Calculated properties

1. zinc oxide (ZnO) (P42/mnm), uniaxial strain ε = -2.25% along [100]: DFT (PBEsol) (remark: without LO-TO splitting) top optical phonon 573 cm⁻¹ [measured: unstrained ZnO (P63mc): highest zone-centre phonon 551.7 cm⁻¹ (single crystal, 10 K, inelastic neutron scattering)]
2. wurtzite mercury telluride, +1.2% (11-20) biaxial strain: DFT (PBE) (remark: without LO-TO splitting) top optical phonon 120 cm⁻¹ [measured: HgTe (zinc blende, F-43m): highest zone-centre phonon 116 cm⁻¹ (film, 1.5 K, resonant Raman scattering)]
3. sinoite (disilicon dinitride oxide): DFT (PBEsol) (remark: without LO-TO splitting) top optical phonon 1059 cm⁻¹
4. WTaN2 (Pmm2), +0.5% (010) biaxial strain: MACE-MPA-0 (machine-learned potential) (remark: without LO-TO splitting) top optical phonon 515 cm⁻¹
5. Ag5FBr4 (I4/mmm): SevenNet-0 (machine-learned potential) (remark: without LO-TO splitting) top optical phonon 185 cm⁻¹
6. Zn2AgCo (P4/mmm), +0.5% (001) biaxial strain: DFT (PBE) (remark: without LO-TO splitting) top optical phonon 225 cm⁻¹
7. hafnium germanate (HfGeO4) (I-4m2), using the HfSiO4 cell parameters: DFT-LDA (remark: without LO-TO splitting) top optical phonon 866 cm⁻¹
8. cadmium oxide (CdO) (F-43m): SCAN (remark: without LO-TO splitting) top optical phonon 335 cm⁻¹ [measured: CdO (rocksalt, Fm-3m): highest zone-centre phonon 262 cm⁻¹ (infrared measurements)]
9. Al6Pt3Rh (P3m1): PET-OMat-S (machine-learned potential) (remark: without LO-TO splitting) top optical phonon 349 cm⁻¹
10. wurtzite CdTe (P63mc): DFT (PBEsol) (remark: without LO-TO splitting) top optical phonon 145 cm⁻¹ [measured: CdTe (F-43m): highest zone-centre phonon 141 cm⁻¹ (Raman scattering)]
11. Ir3Ta (Pm-3m), using the HfIr3 cell parameters: PET-OMat-S (machine-learned potential) (remark: without LO-TO splitting) top optical phonon 156 cm⁻¹
12. Ag2Se (Pn-3m): CHGNet 0.3.0 (machine-learned potential) (remark: without LO-TO splitting) top optical phonon 240 cm⁻¹
13. Ga2InN2As (P3m1): PET-OMat-S (machine-learned potential) (remark: without LO-TO splitting) top optical phonon 598 cm⁻¹
14. Zn5CaO6 (P-4m2): rigid-ion Morse (force field) (remark: without LO-TO splitting) top optical phonon 663 cm⁻¹
15. InSc3N4 (P4/mmm): PET-OMat-S (machine-learned potential) (remark: without LO-TO splitting) top optical phonon 596 cm⁻¹
16. GeBiInTe4, sheet: DFT-LDA (remark: without LO-TO splitting) top optical phonon 166 cm⁻¹
17. Ti3CN2 (P-3m1), +1.5% (0001) biaxial strain: DFT-LDA (remark: without LO-TO splitting) top optical phonon 660 cm⁻¹
18. Al2TiAg (P-6m2): PET-OMat-S (machine-learned potential) (remark: without LO-TO splitting) top optical phonon 318 cm⁻¹
19. AlScN2 (P4/mmm), +1.6% (110) biaxial strain: MACE-MPA-0 (machine-learned potential) (remark: without LO-TO splitting) top optical phonon 522 cm⁻¹
20. LuCo3B2 (P6/mmm): DFT (PBEsol) (remark: without LO-TO splitting) top optical phonon 643 cm⁻¹
21. Cd4KP3 (R-3m), +3% (0001) biaxial strain: PET-OMAD-S (machine-learned potential) (remark: without LO-TO splitting) top optical phonon 276 cm⁻¹
22. B6NP2As3 (P3m1): MACE-MPA-0 (machine-learned potential) (remark: without LO-TO splitting) top optical phonon 832 cm⁻¹
23. Ba2ZrTiO6 (Fm-3m), +0.8% biaxial strain in the (110) plane: DFT (PBEsol) (remark: without LO-TO splitting) top optical phonon 768 cm⁻¹
24. Nb3W (P4/mmm): DFT (PBEsol) (remark: without LO-TO splitting) top optical phonon 244 cm⁻¹
25. SiGe (Pmma): PW91 (remark: without LO-TO splitting) top optical phonon 465 cm⁻¹ [measured: Si0.5Ge0.5 (diamond-type random alloy, Fd-3m): highest zone-centre phonon 490 cm⁻¹ (film, 300 K, Raman scattering)]
26. Ru3LaSi2 (P6/mmm), pressurized to 12 GPa: DFT (PBE) (remark: without LO-TO splitting) top optical phonon 460 cm⁻¹
27. delafossite CuYO2 (R-3m): DFT (PBEsol) (remark: without LO-TO splitting) top optical phonon 674 cm⁻¹
28. cubic perovskite MoBaO3 (Pm-3m), pressurized to 6 GPa: r2SCAN meta-GGA (remark: without LO-TO splitting) top optical phonon 581 cm⁻¹
29. InBSb2 (P3m1): PET-OMat-S (machine-learned potential) (remark: without LO-TO splitting) top optical phonon 486 cm⁻¹
30. InBiN2 (P4/mmm): DFT (PBEsol) (remark: without LO-TO splitting) top optical phonon 275 cm⁻¹
31. CdCu (Pm-3m), +1.5% (001) biaxial strain: optB88-vdW (remark: without LO-TO splitting) top optical phonon 150 cm⁻¹
32. Ca3AsSb (Pm-3m), uniaxial strain ε = +2.4% along [110]: vdW-DF-C09 (remark: without LO-TO splitting) top optical phonon 320 cm⁻¹